First-principles data

1. WMo3O12, 2D sheet: HSE06 calculated direct band gap 1.991 eV
2. L12 FeNi3 (Pm-3m): r2SCAN magnetic moment per atom 1.30 μB per atom [lab value: saturation moment per atom = 1.2 μB (Cu3Au type, 0 K, ordered state)]
3. skutterudite iron triantimonide, +3% shear deformation between [110] and [001]: MACE-MPA-0 (machine-learned potential) strain energy 2.594 meV atom⁻¹, τ 1.158 GPa
4. Ti4CrFe2Pt (R3m): PBE average volume per atom 13.8 Å³/atom
5. Hf2ZrTi2N5 (Imm2), (100)-plane biaxial strain: -1.6%: r2SCAN DOS within ~0.2 eV of EF 0.370 states/eV per atom, strain energy 10.73 meV atom⁻¹, mean in-plane stress (negative in compression) -9.902 GPa
6. LaFeO2S (P4/mmm): PET-OMat-S (machine-learned potential) bulk elastic modulus 121 GPa
7. anatase-type stannic oxide (I4_1/amd), (100)-plane biaxial strain: -1.5%: rigid-ion Morse (force field) average volume per atom 12.9 Å³/atom [lab value: unstrained SnO2 (P42/mnm): volume = 11.92 Å³/atom (diffraction)]
8. Mo2SeTe3 (P3m1): GW (G0W0@PBE) (remark: doubtful) calculated direct band gap 1.253 eV